Computed values

According to PET-OMat-S (machine-learned potential), orthorhombic Sr3PbO4 (Amm2, #38) ((100)-plane biaxial strain: +4.5%) has a volume of 19.1 Å³/atom.

According to r²SCAN, tetragonal ordered RbMgP0.5Sb0.5 (P4mm, #99) has a volume of 30.4 Å³/atom.

According to HSEsol, monoclinic Li2CuVS3Se (Cm, #8) has a volume of 23.8 Å³/atom.

At the TM level, tetragonal Ti2TaPb (P4/mmm, #123) shows a volume of 18.4 Å³/atom.

According to BLYP, orthorhombic ZrTa3C4 (Cmmm, #65) has a volume of 12.0 Å³/atom.

Experiment gives Zr3Ag (P4/mmm) a volume of 20.78 Å³/atom (diffraction). At the TPSS level, cubic Zr3Ag (Pm-3n, #223) shows a volume of 21.1 Å³/atom.

According to PET-MAD-S 1.6 (machine-learned potential), tetragonal Li2RaGeSe4 (I-42m, #121) has a volume of 27.4 Å³/atom.

According to BLYP, orthorhombic ordered CaTe0.2Se0.8 (Immm, #71) (at p = 0.5 GPa) has a volume of 28.6 Å³/atom.

Measurements on unstrained SiC (R3m) find a volume of 10.33 Å³/atom (diffraction). At the r²SCAN level, 4H-SiC (P63mc) (+2.4% uniaxial strain along [11-20]) shows a volume of 10.5 Å³/atom.

At the r2SCAN+SOC level, hexagonal Ti6AgSn (P-6m2, #187) shows a volume of 17.4 Å³/atom.

At the HSE level, orthorhombic HfB (Cmcm, #63) shows a volume of 12.9 Å³/atom.

At the LDA+U level, MgLa2HfO6 (R-3) shows a volume of 12.5 Å³/atom.

At the HSE level, cubic GaSb ((001)-plane biaxial strain: -2%) shows a volume of 28.2 Å³/atom.

According to HSE, tetragonal BaIr2Sn2 (I4/mmm, #139) has a volume of 23.7 Å³/atom.

At the GGA-PBEsol level, hexagonal Mg2Ge (P-62m, #189) shows a volume of 19.8 Å³/atom.

At the r²SCAN level, Ge5Sn (I-4m2) shows a volume of 24.8 Å³/atom.

According to HISS, tetragonal PdPtAgGa (I4/mmm, #139) has a volume of 15.3 Å³/atom.

Measurements on ZnSe (F-43m) find a volume of 22.55 Å³/atom (diffraction). At the PET-OMAD-S+D3(BJ) (machine-learned potential) level, zinc-blende ZnSe (F-43m) shows a volume of 21.7 Å³/atom.

According to LDA, tetragonal NaCdP (P4/nmm, #129) has a volume of 20.7 Å³/atom.

At the MACE-MPA-0 (machine-learned potential) level, triclinic ordered AuCd0.5Zn1.5Al0.5Ga0.5S4 (P1, #1) shows a volume of 21.9 Å³/atom.

At the r2SCAN+rVV10 level, NiCu4 (I4/m) (-1.2% biaxial strain in the (001) plane) shows a volume of 11.0 Å³/atom.

According to GGA-PBEsol, LiPbF3 (R3m) has a volume of 12.1 Å³/atom.

At the HSE level, tetragonal LiBa4CuC2O10 (I-42m, #121) shows a volume of 14.1 Å³/atom.

At the revTPSS level, tetragonal SrZnCuGe2 (I-4m2, #119) shows a volume of 18.3 Å³/atom.

At the r²SCAN level, Ag2Al2S2TeSe (P1) shows a volume of 24.2 Å³/atom.

According to r²SCAN, monoclinic LuPd2Ag (C2/m, #12) has a volume of 17.2 Å³/atom.

At the PET-OMat-S (machine-learned potential) level, orthorhombic Sr2MnO3 (Immm, #71) shows a volume of 15.1 Å³/atom.

According to GGA-PBEsol, HfTi2Pt4Bi4 (I-42m) has a volume of 23.1 Å³/atom.

According to TM, tetragonal YTiSe (P4/nmm, #129) has a volume of 22.2 Å³/atom.

When AuIn2 (Fm-3m) is measured, the volume is 22.91 Å³/atom (diffraction). According to GGA-PBEsol, tetragonal AuIn2 (P4/mmm, #123) has a volume of 22.6 Å³/atom.

At the r2SCAN+D3(BJ)-ATM level, rhombohedral Sr3VPO8 (R3m, #160) (at p = 2.5 GPa) shows a volume of 13.0 Å³/atom.

According to r²SCAN, rhombohedral CaZn2SO6 (R-3, #148) has a volume of 11.1 Å³/atom.